{"compound": "Ru₃HfB", "space_group": "Pm3̄m, cubic", "method": "r2SCAN", "density [g/cm³]": 11.95, "energy above competing phases [meV/atom]": 19, "cohesive energy [eV/atom]": 6.81, "states at Fermi level [per eV per atom]": 0.40}
{"compound": "HfMoAl", "space_group": "Amm2", "method": "r2SCAN", "bulk modulus [GPa]": 159}
{"compound": "InMgBr₃", "space_group": "Pnma, orthorhombic", "method": "r2SCAN", "electronic permittivity by r2SCAN": 4.53}
{"compound": "Cr₂MgSe₄", "space_group": "Fd3̄m, cubic", "system": "element: Cr", "method": "r2SCAN+U+V", "mean U by linear response in r2SCAN [eV]": 5.84, "mean V to the ligands by linear response in r2SCAN [eV]": 0.38}
{"compound": "WZr₃N₆", "space_group": "Cmc2₁, orthorhombic", "method": "r2SCAN+rVV10", "largest acousto-optic figure of merit for longitudinal sound [10⁻¹⁵ s³/kg]": 5.99, "largest Brillouin figure n⁷p²/ρv [10⁻⁹ m² s/kg]": 776, "change of the mean refractive index with pressure [10⁻³ per GPa]": 3.71, "largest stress-optic coefficient [per TPa]": 6.83}
{"compound": "NiTeO₄", "space_group": "P2/c, monoclinic", "method": "r2SCAN+U", "volume [Å³ per atom]": 10.8}
{"compound": "V5Si3N", "space_group": "P63/mcm", "method": "r2SCAN", "root-mean-square Fermi velocity [10⁵ m/s]": 2.35, "plasma frequency along a [eV]": 2.70, "plasma frequency along b [eV]": 2.70, "plasma frequency along c [eV]": 3.04}
{"compound": "TiNbAlC", "space_group": "P63mc", "system": "spin-orbit: if heavy", "method": "r2SCAN with the coupling to phonons", "Sommerfeld coefficient γ in r2SCAN, with any correction for spin-orbit coupling [mJ/(mol K²)]": 3.53}
{"compound": "Eu3Si6O9N4", "space_group": "P3", "method": "HSE06", "remark": "without scattering by spins, k-mesh untested", "lattice thermal conductivity along a at 300 K by the Boltzmann equation in HSE06 [W/(m K)]": 2.33, "lattice thermal conductivity along b at 300 K by the Boltzmann equation in HSE06 [W/(m K)]": 2.33, "lattice thermal conductivity along c at 300 K by the Boltzmann equation in HSE06 [W/(m K)]": 1.45, "mean lattice thermal conductivity with one isotope of each element at 300 K by the Boltzmann equation in HSE06 [W/(m K)]": 2.05, "lattice thermal conductivity in its best direction at 300 K by the Boltzmann equation in HSE06 [W/(m K)]": 2.33}
{"compound": "L12 FePd3", "space_group": "Pm-3m", "method": "r2SCAN", "bulk modulus [GPa]": 187, "experiment": "bulk modulus 183 GPa (atomically ordered cubic (Cu3Au type), high-pressure powder neutron diffraction)"}
{"compound": "FeBaF₄", "space_group": "Cmc2₁, orthorhombic", "method": "r2SCAN", "bulk modulus [GPa]": 59}
{"compound": "Ir₂Sr₂Ge", "space_group": "C2/c, monoclinic", "method": "Meep, on r2SCAN", "contrast of the mask's dense lines [%]": 96.6, "mask's difference in best focus between two pitches [nm]": 7.5}
{"compound": "ThOs2Si2", "space_group": "I4/mmm", "method": "r2SCAN, for the best-conducting or the mean polarisation", "remark": "above a zero of ε1 at 1.93 eV that is too damped to count", "energy of the lowest plasmon for the best-conducting or the mean polarisation [eV]": 17.72}
{"compound": "SrCdCl4", "space_group": "I41/a", "system": "(110) surface", "method": "r2SCAN", "surface energy [J/m²]": 0.30}
{"compound": "ScAsS", "space_group": "P4/nmm", "system": "(101) surface", "method": "r2SCAN+rVV10", "work function [eV]": 5.20}
{"compound": "α-Al2O3", "space_group": "R-3c", "method": "r2SCAN", "net magnetic moment [μB per atom]": 0.00}